| crystal | space group | case | theory | remark | result | experiment |
|---|---|---|---|---|---|---|
| NaLuMgMoO<sub>6</sub> | P2<sub>1</sub> | - | r2SCAN | - | net magnetic moment 0.00 μB/atom | - |
| Pu2C3-type thorium sesquicarbide | - | - | r2SCAN | - | bulk modulus 151 GPa | - |
| intermetallic Nb<sub>2</sub>Co | I4/mcm | (301) surface plane, spin polarization neglected | r2SCAN | - | work function 3.91 eV | - |
| Zr4SiC3 | P63/mmc | compare: mixture | RPBE | - | volume in RPBE 14.91 Å³ per atom; formation energy in RPBE -0.805 eV per atom | - |
| Ag<sub>2</sub>CdSiS<sub>4</sub> | I-42m | - | HSE06 with spin-orbit coupling | - | inversion energy by HSE06 (negative if inverted) 2.23 eV; band gap by HSE06 with spin-orbit coupling 2.10 eV; topological band gap by HSE06 0.00 eV | - |
| FeTiSbO<sub>6</sub> | P4<sub>2</sub>nm | - | r2SCAN+U | - | bulk modulus 215 GPa | - |
| intermetallic HfAu<sub>2</sub>Zn | Fm-3m | - | r2SCAN | - | density 15.16 g/cm³; energy above competing phases 10 meV/atom; cohesive energy 4.13 eV/atom; states at Fermi level 0.38 per eV per atom | - |
| 413 MAX phase AlTi<sub>4</sub>N<sub>3</sub> | - | - | r2SCAN | - | plasma energy in r2SCAN 1.66 eV; resistivity at 300 K of a square wire 8 nm wide in r2SCAN 99.6 μΩ cm; phonon-limited resistivity at 77 K by Ziman's formula in r2SCAN 2.60 μΩ cm; Drude lifetime of the electrons at 300 K in r2SCAN 39.3 fs; rise of the phonon-limited resistivity with temperature at 300 K in r2SCAN 0.464 % per K; ratio of the highest to the lowest resistivity by direction 1.05 | - |
| gold silicide (AuSi) | Cmcm | - | PBEsol | - | bulk modulus 64 GPa | - |
| intermetallic CaGa<sub>2</sub> | P6<sub>3</sub>/mmc | - | optB86b-vdW | - | calculated band gap 0.00 eV | - |
| indium aluminum phosphide (In<sub>2</sub>AlP<sub>3</sub>) | I-4m2 | - | an optimally tuned hybrid with spin-orbit coupling | - | calculated band gap 2.18 eV | - |
| intermetallic MgTi<sub>3</sub>Co<sub>4</sub> | Im-3m | - | r2SCAN | - | largest atomic moment 1.17 μB; magnetisation 0.22 T; size of the spin polarisation at Fermi level 78 %; lead of parallel spins over the best other order 42 meV per magnetic atom | - |
| scandium gallium oxide (ScGaO<sub>3</sub>) | P6<sub>3</sub>cm | - | strained cells' stresses (r2SCAN) | - | longitudinal modulus, as AMSET was given it 320 GPa | - |
| rock salt lutetium monosulfide | - | - | r2SCAN | - | net magnetic moment 0.00 μB/atom | - |
| ordered InSb<sub>0.125</sub>As<sub>0.875</sub> | F-43m | - | r2SCAN | - | free path beyond which half of the heat is carried at 300 K by the Boltzmann equation in r2SCAN 363.4 nm; share of the heat-carrying phonons' scattering that is by four-phonon collisions at 300 K by the Boltzmann equation in r2SCAN 17.0 %; rise in the lattice thermal conductivity in r2SCAN at 300 K with one isotope of each element 0.22 % | - |
| calcium platinum indium germanide (Ca<sub>3</sub>PtIn<sub>3</sub>Ge<sub>2</sub>) | P-62m | - | r2SCAN | - | bulk modulus 67 GPa | - |
| Ba<sub>2</sub>CoTeO<sub>6</sub> | P-3m1 | - | r2SCAN | - | net magnetic moment 0.00 μB/atom | - |
| Pd<sub>2</sub>AsTe | P2<sub>1</sub>/c | - | r2SCAN, from the Fermi surface | - | mean plasma frequency 3.23 eV | - |
| magnesium zirconium oxide (Mg<sub>2</sub>ZrO<sub>4</sub>) | C2/m | - | r2SCAN | - | lattice thermal conductivity along a at 300 K by the Boltzmann equation in r2SCAN 9.10 W/(m K); lattice thermal conductivity along b at 300 K by the Boltzmann equation in r2SCAN 16.76 W/(m K); lattice thermal conductivity along c at 300 K by the Boltzmann equation in r2SCAN 12.66 W/(m K); free path beyond which half of the heat is carried at 300 K by the Boltzmann equation in r2SCAN 86.1 nm; mean lattice thermal conductivity with one isotope of each element at 300 K by the Boltzmann equation in r2SCAN 13.38 W/(m K); share of the heat-carrying phonons' scattering that is by four-phonon collisions at 300 K by the Boltzmann equation in r2SCAN 9.8 % | - |
| triclinic CaGe<sub>2</sub>O<sub>5</sub> | - | - | r2SCANh | - | static dielectric constant 10.9 | CaGe2O5 (phase not stated): static permittivity = 10.9 (ceramic, at 10 GHz) |
| adamite (Zn<sub>2</sub>(AsO<sub>4</sub>)(OH)) | - | - | r2SCANh | - | formation energy -1.51 eV/atom | formation enthalpy = -1402 kJ/mol, or -1.614 eV/atom (powder, 298.15 K, acid-solution calorimetry in 5 N HCl) |
| LaHfSbO<sub>6</sub> | P312 | - | strained cells' stresses (r2SCAN) | - | longitudinal modulus, as AMSET was given it 217 GPa | - |
| Sc2O2Se | P63/mmc | - | r2SCAN | - | shear modulus 72 GPa; Young's modulus 183 GPa | - |
| BeCdSi<sub>2</sub>Sb<sub>4</sub> | I-4 | - | Boltzmann equation in r2SCAN | - | ratio of the best direction's lattice thermal conductivity to the worst's at 300 K by the Boltzmann equation in r2SCAN 1.29; lattice thermal conductivity in its worst direction at 300 K by the Boltzmann equation in r2SCAN 12.55 W/(m K); mean width of the phonons, as a share of their frequency, in r2SCAN at 300 K 0.5 %; mean lattice thermal conductivity at 300 K by the Boltzmann equation in r2SCAN 14.93 W/(m K) | - |
| niobium tungsten selenide (Nb<sub>4</sub>WSe<sub>10</sub>) | R3m | - | r2SCAN+rVV10 | - | volume 22.1 Å³/atom | - |
| K<sub>2</sub>Er<sub>2</sub>B<sub>2</sub>TeO<sub>10</sub> | P2<sub>1</sub>/c | - | r2SCAN | - | shear modulus 54 GPa; Young's modulus 141 GPa | - |
| neodymium nitride (Nd<sub>2</sub>N) | R-3m | - | vdW-DF-cx | - | volume 23.5 Å³/atom | - |
| holmium cobalt silicide (HoCoSi<sub>2</sub>) | Cmcm | (101) surface plane, spin polarization neglected | r2SCAN | - | surface energy 1.71 J/m2 | - |
| strontium copper oxide (SrCu<sub>2</sub>O<sub>2</sub>) | I4<sub>1</sub>/amd | - | r2SCAN+rVV10 | - | calculated Kane energy of the transition across the least direct gap 3.66 eV | - |
| ScTi2W | Fm-3m | - | PBEsol | - | net magnetic moment 0.00 μB/atom | - |
| Sr<sub>2</sub>Bi<sub>2</sub>O<sub>2</sub>S<sub>3</sub> | C2/m | - | HSE06 | with a line 88% as strong at 542 cm⁻¹ | frequency of the strongest infrared line in HSE06 55 cm⁻¹ | - |
| Tl<sub>8</sub>S<sub>3</sub>Cl<sub>2</sub> | C2/m | wavelength: 1550 | HSE06 with independent particles | - | absorption coefficient at 1550 nm on HSE06's bands 0 per μm; electronic permittivity by independent particles on HSE06's bands 7.93 | - |